Calculated properties

Compound; Symmetry; experiment; Method; Remark; Highest optical phonon frequency at Γ [cm⁻¹]
wurtzite ZnO; P63mc; highest zone-centre phonon = 552 cm⁻¹ (the silent B1 mode, at 10 K, by inelastic neutron scattering, on a single crystal); PBEsol, harmonic, on the crystal relaxed again in that; without LO-TO splitting; 531